First-principles data

At the HSE06 level, ZnCdHfGeO6 [R3, rhombohedral] (+2.25% biaxial strain in (0001), no Poisson relaxation) shows a calculated smallest direct gap of 3.667 eV.

At the GLLB-SC level, GeSi5C6 [P3m1, trigonal] (+3% [11-20] uniaxial strain, lateral dimensions fixed) shows a calculated smallest direct gap of 4.127 eV.

At the PBE0@PBE level, SnGeSi6 [Cm, monoclinic] ((010) in-plane biaxial strain of +0.8%) shows a calculated smallest direct gap of 1.822 eV.

At the GW (G₀W₀@PBE) level, hexagonal ZnSe (from an initial WZ structure) shows a calculated smallest direct gap of 2.168 eV. As measured, it has a band gap of 2.8 eV (wurtzite, 0 K, direct).

According to HSE03, NaBiHfTiO6 [F-43m, cubic] has a calculated smallest direct gap of 2.351 eV.

At the PBE0 level, tetragonal perovskite BaTiO3 shows a calculated smallest direct gap of 4.447 eV. Measurements on BaTiO3 (P4mm) find a smallest direct gap of 3.05 eV (298 K, optical absorption).

According to GW (G₀W₀@PBE), InGaSe2 [R3m, rhombohedral] has a calculated smallest direct gap of 1.113 eV.

According to PBE, Al7N2P3As2 [Imm2, orthorhombic] has a calculated smallest direct gap of 0.374 eV.

At the PBEsol level, W3TeO12 [Amm2, orthorhombic] shows a calculated smallest direct gap of 1.369 eV.

At the HSE03 level, Mo3WS8 [Imm2, orthorhombic] ((010) in-plane biaxial strain of +2%) shows a calculated smallest direct gap of 1.631 eV.

At the r2SCAN+rVV10 level, Ge5SiN8 [R-3m, rhombohedral] (+3% biaxial strain in (0001), no Poisson relaxation) shows a calculated smallest direct gap of 2.078 eV.

At the RPBE level, wurtzite BeO ((10-10) in-plane biaxial strain of +0.8%) shows a calculated smallest direct gap of 7.598 eV. Experimentally, unstrained BeO (P63mc) has a band gap of 10.6 eV.

At the AM05 level, a 2D form of WSe2 shows a calculated smallest direct gap of 1.715 eV.

According to GW (G₀W₀@PBE), NaMgAs [P4/nmm, tetragonal] (-1.5% [100] uniaxial strain, lateral dimensions fixed) has a calculated smallest direct gap of 1.873 eV.

At the PBE0 level, MgZn2S3 [P3m1, trigonal] ((0001) in-plane biaxial strain of +3%) shows a calculated smallest direct gap of 4.115 eV.

According to PBE, a 2D form of PbSn3O4 has a calculated smallest direct gap of 2.723 eV.

According to HSE03, KCu3S2 [C2/m, monoclinic] has a calculated smallest direct gap of 1.452 eV. In experiments on it, the band gap is 1.46 eV (powder, UV-vis absorption).

According to r2SCAN, Mg2ZnO3 [P-3m1, trigonal] (-1.2% [0001] uniaxial strain) has a calculated smallest direct gap of 4.062 eV.

At the PBE level, SnWO5 [Pmn21] (-2.4% uniaxial strain along [001]) shows a calculated smallest direct gap of 0.880 eV.

At the LAK level, Mg2Zn3O5 [Imm2, orthorhombic] shows a calculated smallest direct gap of 2.155 eV. In experiments on Zn0.6Mg0.4O (alloy, wurtzite, P63mc), the optical gap is 4.35 eV (film, 298 K, direct-gap plot, excitonic edge, barrier layer, optical transmittance).

According to r2SCAN+D3(BJ), a 2D form of InS (+4.5% uniaxial strain along the shortest lattice vector) has a calculated smallest direct gap of 2.162 eV.

At the PBE0@PBE level, MgCdS2 [P3m1, trigonal] (-3% [11-20] uniaxial strain, lateral dimensions fixed) shows a calculated smallest direct gap of 3.695 eV.

According to GFN1-xTB (tight binding), GeSi2 [I-4m2] (+2% uniaxial strain along [001]) has a calculated smallest direct gap of 0.622 eV.

According to PBE, In2Al2GaP5 [C2, monoclinic] (at the lattice parameters of In2Al2GaAs5) has a calculated smallest direct gap of 0.816 eV.

According to HSE06@PBE, Pb2CaCl6 [I4/mmm, tetragonal] has a calculated smallest direct gap of 3.842 eV.

At the optB86b-vdW level, Na6SiWO8 [P2, monoclinic] shows a calculated smallest direct gap of 3.065 eV.

At the B3LYP level, CaCl2-type CaBr2 [Pnnm, orthorhombic] ((100) in-plane biaxial strain of -1.2%) shows a calculated smallest direct gap of 6.245 eV.

At the PBEsol+D3(BJ)+U level, ZnCdTe2 [P-4m2, tetragonal] ((001) in-plane biaxial strain of +1.2%) shows a calculated smallest direct gap of 1.083 eV.

At the PBE0 level, anatase TiO2 [I41/amd, tetragonal] shows a calculated smallest direct gap of 4.649 eV. In the lab, it shows a smallest direct gap of 3.98 eV (anatase, experiment quoted from earlier work).

According to HSE06@PBE, MgZnGe2O6 [R3] (+0.8% uniaxial strain along [0001]) has a calculated smallest direct gap of 4.908 eV.

According to GW (G₀W₀@PBEsol), Al4Bi2AsSb [P-42m, tetragonal] has a calculated smallest direct gap of 0.851 eV.

According to HSE06@PBE, a 2D form of CaCl2 (uniaxially strained in-plane by -1.5%, normal to a shortest lattice vector) has a calculated smallest direct gap of 7.742 eV.